DFT results

compound	space group	case	method	remark	electron affinity χ [eV]	lab value
beta-GaS	P63/mmc	sheet, 2 layers	HSE06@PBE	-	3.6	-
ordered W0.5Mo0.5SeTe	Cm	two-dimensional crystal, 1 layer thick	DFT-r2SCAN	-	3.7	-
ordered Mg0.5Cd0.25Zn0.25O (11-20) surface	P3m1	8.4 Å thick	DFT-HSE06	-	3.7	-
ordered Ga0.5Al0.5N (11-20) surface	P3m1	4.7 Å thick	DFT (LDA)	-	4.1	-
Mo2Se3Te	Cm	sheet, 1 layer	PBE+D3(BJ)	doubtful	3.5	-
rutile (titanium dioxide)	-	(100) surface, 9.2 Å thick	DFT-PBEsol	-	5.2	TiO2 (rutile, P42/mnm): electron affinity 3.9 eV (approximate)
Ga3Te2Se	Cm	two-dimensional crystal, 1 layer thick	PBE0@PBE	doubtful	2.9	-
α-germanium selenide	Pnma	two-dimensional crystal, number of layers: 2	optB88-vdW	-	3.7	GeSe (Pnma): electron affinity 4.27 eV (ionisation energy less the band gap)
layered hexagonal aluminum nitride (10-10) surface	-	14.3 Å thick	HSE06@PBE	-	2.6	AlN (phase not stated): electron affinity 1.9 eV (clean surface, approximate)
delta-gallium selenide	-	two-dimensional crystal, number of layers: 2	HSE06+D3(BJ)	-	3.6	GaSe (phase not stated): electron affinity 3.35 eV
BiSbSeTe2	C2/m	two-dimensional crystal, number of layers: 2	PBE+D3(BJ)	-	4.5	-
WZ aluminum arsenide (11-20) surface	-	10.1 Å thick	DFT-r2SCAN	-	3.8	AlAs (F-43m): electron affinity 3.5 eV (approximate value)
ordered Mg0.5Zn0.5O (100) surface	Pmn21	5.0 Å thick	DFT-PBE	-	3.5	-
BiSbSe3	R3m	sheet, 3 layers	r2SCAN+D3(BJ)	doubtful	4.9	-
InGaAlP3 (010) surface	Imm2	5.9 Å thick	HSE06@PBE	-	4.7	-
PbSnI6	R3	two-dimensional crystal, 1 layer thick	DFT-r2SCAN	-	5.3	-
ordered Sn0.5Ge0.5 (100) surface	Pmna	8.6 Å layer with hydrogen surface passivation	DFT-r2SCAN	-	3.8	-
β-silicon nitride (0001) surface	P63/m	7.3 Å thick	DFT (LDA)	-	4.2	Si3N4 (amorphous): electron affinity 2 eV
hexagonal lanthanum oxide (11-20) surface	P-3m1	3.9 Å thick	DFT-PBEsol	-	1.3	La2O3 (P-3m1): electron affinity 1.9 eV
SrBiS2F	P4/nmm	two-dimensional crystal, number of layers: 2	HSE06@PBE	-	4.3	-
ScSb3SeTe5	-	two-dimensional crystal	DFT-PBEsol	doubtful	4.1	-
MgAu2SiS4	Pmn21	two-dimensional crystal, number of layers: 2	optB86b-vdW	-	3.7	-
antifluorite magnesium germanide (111) surface	-	7.3 Å thick	WC	-	2.7	-
TiSn3S7Se	-	two-dimensional crystal	SCAN	-	6.0	-
ordered CdIBr0.5Cl0.5	-	two-dimensional crystal	DFT-PBE	-	4.0	-
SnPtSe4	P2/c	two-dimensional crystal, number of layers: 2	r2SCAN+rVV10	-	4.9	-
LuTaO4	P2/c	(001) surface, 7.9 Å film	DFT-PBE	-	3.2	-
Cd6Te5Se (10-10) surface	P31m	6.9 Å thick	DFT-PBEsol	-	3.9	-
ordered RbCl0.5I0.5 (110) surface	P4/mmm	14.6 Å thick	DFT-r2SCAN	-	1.2	-
WMoTe4	C2/m	sheet, 2 layers	PBE+D3(BJ)	-	3.7	-
diindium pentatelluride (In2Te5)	Cmc21	two-dimensional crystal, number of layers: 2	PBE0@PBE	-	3.5	-
ordered SnSe1.25S0.75	Cm	two-dimensional crystal, number of layers: 2	PBE+D3	doubtful	5.4	-